First-principles data

Crystal & Space group & System & experimental value & Method & Remark & Result \\
\hline
Co1 Ge1 Pd1 Si1 & Pm & - & - & DFT (r2SCAN) & - & formation energy -0.4 eV/atom \\
Ba1 Hf2 O6 Sn1 & P4/mmm & - & - & DFT (r2SCAN) & - & density 8.241 g/cm³; mean distance to the nearest neighbour 2.246 Å; lattice constant a 5.866 Å; lattice constant c 4.151 Å; mean distance from the Sn site to its 12 nearest neighbours 2.933 Å \\
Co1 Fe2 Ni4 Pd1 & C2/m & -0.75% uniaxial deformation along [010] & - & DFT (PBE) & - & net magnetic moment 1.3 μB/atom \\
Al1 In5 P6 & P3m1 & - & - & GFN1-xTB (tight binding) & - & volume 26 Å³/atom \\
Si7 Sn1 & R3 & -3% isotropic strain within the (11$\bar{2}$0) plane & - & GFN1-xTB (tight binding) & - & volume 20 Å³/atom \\
Nb1 O6 Sn1 Sr2 & P4/mmm & - & - & SevenNet-l3i5 (machine-learned potential) & - & lowest optical phonon at the zone centre (negative if imaginary) 44.24 cm⁻¹ \\
Co3 La2 & Cmce & +2% isotropic strain within the (001) plane & unstrained Co3 La2 (Cmce): volume 19.59 Å³/atom (diffraction) & MACE-MPA-0 (machine-learned potential) & - & volume 19 Å³/atom \\
fcc iron & Fm$\bar{3}$m & - & C12 122 GPa (γ (fcc), single crystal, 1428 K, adiabatic, approximate), C44 77 GPa (γ (fcc), single crystal, 1428 K, adiabatic, approximate), ordered moment 0.7 μB (γ (fcc), for Fe, approximate, metastable γ-Fe at low temperature); Fe (Im-3m): Poisson's ratio 0.293 (293 K), longitudinal speed of sound 5.96 km/s (bulk (plate) velocity), transverse speed of sound 3230 m/s, or 3.23 km/s (from measured elastic properties) & DFT (PBE) & not the ground state & elastic constant C12 147.8 GPa; elastic constant C44 181.3 GPa; largest spin moment on one atom 1.043 μB; Poisson's ratio (Hill average) 0.229; longitudinal speed of sound in a polycrystal 6.702 km/s; transverse speed of sound in a polycrystal 3.973 km/s \\